Computed values

crystal & space group & case & method & remark & result & lab value \\
\hline
ordered Sc0.25Ga0.75N & Cm & - & a search for surface states (r2SCAN) & may differ on a face or cut of like energy & calculated extent of unoccupied surface states into the band gap 0.34 eV; calculated intrusion of filled surface bands into the bulk gap 0.33 eV; calculated total in-gap energy width of surface states 0.67 eV & - \\
Bi5Cu4S10 & C2/m & (20-1) surface & r2SCAN+rVV10 & - & work function φ 5.2 eV & - \\
LaPdCd2 & Cmcm & (131) surface & r²SCAN & - & work function φ 3.4 eV & - \\
LiCa4Ga & F-43m & - & r²SCAN & - & largest atomic magnetic moment 0.10 μ_B; μ_0M_s 0.01 T; Fermi-level spin polarization magnitude 10 % & - \\
BaPdSi (barium palladium silicide) & P213 & (100) face & r²SCAN & - & E_surf 1.0 J m-2 & - \\
CaAlB4 (calcium aluminum boride) & Cmmm & - & r²SCAN & - & degree of elongation of the equilibrium particle shape 1.01; ECS flatness 1.39; percentage area of the main crystallographic form in the equilibrium habit 39 %; surface energy weighted by Wulff facet area fractions 1.842 J m-2; formation energy E_f of 5 nm NPs -0.195 eV/atom; Wulff shape sphericity Ψ 0.92 & - \\
MnSn15O32 (manganese tin oxide) & Fmmm & - & B3LYP & - & volume 12 Å³/atom & - \\
(101)-oriented δ′-Ti2N surface & I41/amd & - & r²SCAN & - & work function φ 2.9 eV & - \\
GdNi2Sn & Pmma & - & r²SCAN & - & degree of elongation of the equilibrium particle shape 1.16; ECS flatness 1.93; percentage area of the main crystallographic form in the equilibrium habit 46 %; surface energy weighted by Wulff facet area fractions 0.99 J m-2; formation energy E_f of 5 nm NPs -0.323 eV/atom; Wulff shape sphericity Ψ 0.85 & - \\
Zr-Pt-Cu compound ZrPtCu4 & F-43m & (331) face & r2SCAN+rVV10 & - & E_surf 2.4 J m-2 & - \\
Mg-Rh compound Mg2Rh & I4/mmm & - & OFR2 & - & total magnetic moment per atom 0.0 μ_B/atom & - \\
Hf5Ge4 (hafnium germanide) & Pnma & - & r2SCAN, for its lowest face & - & specific surface energy 1.56 J m-2; work function 4.91 eV & - \\
TbFe4B (terbium iron boride) & P6/mmm & - & r²SCAN & - & ΔEf -0.2 eV/atom & - \\
TeSe5 & C2 & - & r2SCAN+rVV10 & - & shear elastic modulus 12 GPa; E-modulus 31 GPa & - \\
LiYF4 & I41/a & - & r2SCAN+rVV10 & - & bulk modulus B0 91 GPa & bulk modulus = 81 GPa (Voigt average of ultrasonic elastic constants) \\
Li-Ag-Au compound LiAg40Au15 & P1 & - & r²SCAN & - & shear elastic modulus 30 GPa; E-modulus 82 GPa & - \\
Tl3NbO4 (thallium niobium oxide) & P63 & - & r²SCAN & - & shear elastic modulus 5 GPa; E-modulus 11 GPa & - \\
Th-Zn compound ThZn11 & I41/amd & - & r²SCAN & - & ΔEf -0.2 eV/atom & - \\
Sc8N5 (scandium nitride) & R-3m & (10-17) face & r²SCAN & - & work function φ 3.1 eV & - \\
K2SnTe3 (potassium tin telluride) & Cmce & (010) face & r²SCAN & - & E_surf 0.2 J m-2 & - \\
Sr2Bi3 & Pnna & - & r²SCAN & - & mass density 7.44 g/cm^3; formation energy ΔEcp relative to the most competing phases -10 meV per atom; crystal binding energy relative to isolated atoms 2.93 eV/atom; N(EF) 0.26 per eV per atom & - \\
K2PdF5 (potassium palladium fluoride) & Cmcm & - & r2SCAN+rVV10 & - & volume 17 Å³/atom & - \\
Ca2TiSnO6 & P21/c & - & HSE & - & ΔEf -2.8 eV/atom & - \\
Ti8O13 (titanium oxide) & R-3 & - & HSE & - & largest atomic magnetic moment 0.65 μ_B; μ_0M_s 0.28 T & - \\
InS (indium sulfide) & I4/mmm & - & r²SCAN & - & ΔEf -0.7 eV/atom & InS (Pnnm): formation enthalpy = -33 kcal/mol (298 K) \\
Ba3Bi2Se6 (barium bismuth selenide) & C2/m & - & r2SCAN+rVV10 & - & shear elastic modulus 17 GPa; E-modulus 46 GPa & - \\
Zr-Mo-Al compound ZrMoAl & Amm2 & compare: mixture & BEEF-vdW against the same mixture relaxed again & - & BEEF-vdW energy relative to the mixture of competing phases 16 meV per atom & - \\
CuNbO3 (copper niobium oxide) & Cmcm & - & HSE & - & total magnetic moment per atom 0.0 μ_B/atom & - \\
Zr3Fe2Si3 (zirconium iron silicide) & Cmcm & - & r²SCAN & - & volume 16 Å³/atom & - \\
Ra7Ca2Mn3V2O20 & R-3m & - & r2SCAN+U & - & shear elastic modulus 47 GPa; E-modulus 121 GPa & - \\
beta-CdP2 & P43212 & - & r²SCAN & - & volume 23 Å³/atom & volume = 23.04 Å³/atom (diffraction) \\
VTe2 (vanadium telluride) & C2/m & (001) face & r2SCAN+rVV10 & - & work function φ 5.2 eV & VTe2 (P-3m1): work function = 4.7 eV (film, 1 layer, (001) face, 300 K, synchrotron photoemission) \\